First-principles data

r2SCAN+rVV10 gives tetragonal Ag2 I4 Zn1 in No. 82 a net magnetization of 0.00 μB/atom.
DFT-HSE06 predicts that Li2SnSe3 in Cc has a calculated VBM–CBM gap of 2.17 eV.
linear response in r2SCAN gives tetragonal Al2 Si1 Ti1 in No. 139 a λ_ep (r2SCAN) of 0.50.
DFT-r2SCAN predicts that KAgY2S4 in R-3m has a calculated VBM–CBM gap of 2.48 eV.
DFT-HSE06 gives monoclinic Br2 Nb1 S2 in No. 12 a calculated direct gap E_g^dir of 2.35 eV.
DFT-HSE06 predicts that K2AgSbS3 in Cm has a calculated VBM–CBM gap of 2.05 eV.
DFT-r2SCAN gives rhombohedral K1 Sb1 Se2 in No. 166 a cell volume per atom of 29.4 Å^3/atom. Experiment gives K1 Sb1 Se2 (P-1) a volume of 30.48 Å³/atom (diffraction).
phonons alone in PBEsol, at 300 K predicts that tetragonal Be1 Pt4 Zn2 in No. 123 has a 300 K mean free path of conduction electrons of 26.1 nm.
DFT-r2SCAN gives orthorhombic Ca1 O3 Si1 in No. 63 a density of 2.92 g/cc, a formation energy ΔE_cp relative to the most competing phases of 19 meV atom⁻¹ and an E_coh of 6.31 eV/atom. Measurements on Ca1 O3 Si1 (wollastonite, P-1) find a density of 2.85 g/cm³ (mineral specific gravity).
r2SCAN+rVV10 gives 3R-Ta2CS2 a calculated VBM–CBM gap of 0.00 eV.
r2SCAN+rVV10 predicts that tetragonal O8 Sr1 Tl4 V2 in No. 88 has a formation energy from the elements of -2.09 eV/atom.
a fit to the RPA's screening (on r2SCAN's bands) gives orthorhombic Bi2 Cl1 Cs1 F6 in No. 44 an inverse screening length of 1.30 Å⁻¹.
DFT-r2SCAN predicts that cubic Fe1 Sb1 V1 in No. 216 has a formation energy from the elements of -0.12 eV/atom.
DFT-r2SCAN gives rhombohedral Na4 O12 Si3 Zr2 in No. 167 a formation energy from the elements of -2.98 eV/atom. When Na4 O12 Si3 Zr2 (R-3c) is measured, the formation enthalpy is -1519.3 kcal/mol (298 K).
DFT-r2SCAN gives cubic Be4 Ni3 Pt1 in No. 229 (remark: the magnetic order is undecided) a highest magnetic moment on any atom of 0.12 μ_B, a J_s of 0.05 T, a magnitude of the spin polarization at the Fermi level of 6 % and a magnetic energy difference ΔE = E_other − E_FM (lowest-energy other order) of 0.7 meV per magnetic atom.
DFT-r2SCAN predicts that rhombohedral Ge1 O7 Zr3 in No. 160 has an ε(0) of 21.9.